Computed values

Formula	Space group	System	observed	Functional	Electron affinity [eV]
rock-salt sodium bromide	-	(1 1 0) surface plane, outermost layer a half-occupied layer of NaBr, subsurface NaBr, from the bulk band edges	NaBr (Fm-3m): electron affinity 0.4 eV (experimental parameter quoted from the review by Poole et al.)	hybrid DFT (HSE06)	1.58
La₂SiO₄Se	Pbcm, orthorhombic	(0 0 1) surface plane, outermost layer a half-occupied layer of LaSe, subsurface O, from the bulk band edges	-	hybrid DFT (HSE06)	0.89